First-principles data

CdHg4Se2Te3(1 0 0) surface [#119] (9.0 Å thick film) was studied in DFT (PBEsol), where its calculated smallest direct gap equals 0.582 eV.
Within r2SCAN meta-GGA, a bismuth substitutional on indium (site 1 of 2) in indium telluride (In3Te4) [#166] (site fraction 1/12) (remark: doubtful: it includes the strain energy of another functional's geometry) is found to have an energy of substitution of 0.7 eV.
A ruthenium substitutional on rhenium in ReSTe [#119] (site fraction 1/8) was studied in r2SCAN0, where its calculated maximum gap around the Fermi energy equals 0.996 eV, its calculated occupied-unoccupied gap equals 0.996 eV, its total magnetic moment per cell equals 1 μ_B and its largest atomic spin magnetic moment equals 0.438 μ_B.
Within PBEsol+DMFT, the (0 0 1) surface plane of Fe-Pt compound FePt2 [#139] (22.6 Å thick film) is found to have a maximum dynamically screened moment of a d shell in the paramagnetic state of 2.704 μ_B and a maximum instantaneous local moment of a d shell of 2.906 μ_B.
Within BEEF-vdW, a neutral vacant silicon site in titanium silicide (TiSi) [#65] (32 atoms per supercell) is found to have a density of states N(E) averaged over approximately E_F ± 0.4 eV of 0.682 states/eV per atom.
Within MACE-MPA-0+D3(BJ) (machine-learned potential), a neutral vacant thorium site in Rb2ThCl2I4 [#12] (36-atom supercell, referenced to the pure elements) is found to have a ΔE_f of 8.9 eV.
Within r2SCAN meta-GGA, rhodium palladium silicide (Rh2PdSi2) [#127] is found to have a cell length a of 6.925 Å, a unit cell dimension c of 2.784 Å, a crystallographic density D_x of 9.164 g/cm³, a mean nearest-neighbour distance of 2.475 Å and a shortest nearest-neighbor distance of 2.436 Å.
Within MACE-MPA-0 (machine-learned potential), a cadmium substitutional on magnesium in Mg2Sc6CO [#225] (site fraction 1/6) is found to have an energy of substitution of -0.7 eV.
Within optB88-vdW, a neutral Ba vacancy in BaSO4 [Pnma] (48-atom cell) is found to have a calculated maximum gap around the Fermi energy of 6.314 eV and a calculated occupied-unoccupied gap of 0.000 eV.
Within DFT (PBEsol), a neutral tellurium interstitial in calcium molybdenum telluride (CaMo6Te6) [#174] (26 atoms per supercell) (remark: doubtful: the moment doesn't fit the electron count, so bands are partly filled on this k-mesh) is found to have a total magnetic moment per cell of 0.744 μ_B and a largest atomic spin magnetic moment of 0.266 μ_B.
The (11-20) surface plane of cadmium sulfide (CdS) [#160] (4.1 Å thick film) was studied in HSE12s, where its E_vac − E_CBM equals 3.5 eV. When CdS (P63mc) is measured, the electron affinity is 4.8 eV (single crystal, photoemission).
Rb2HOBr(0 1 0) surface [#11] (4.4 Å thick film) was studied in DFT (PBEsol), where its E_vac − E_CBM equals 1.5 eV.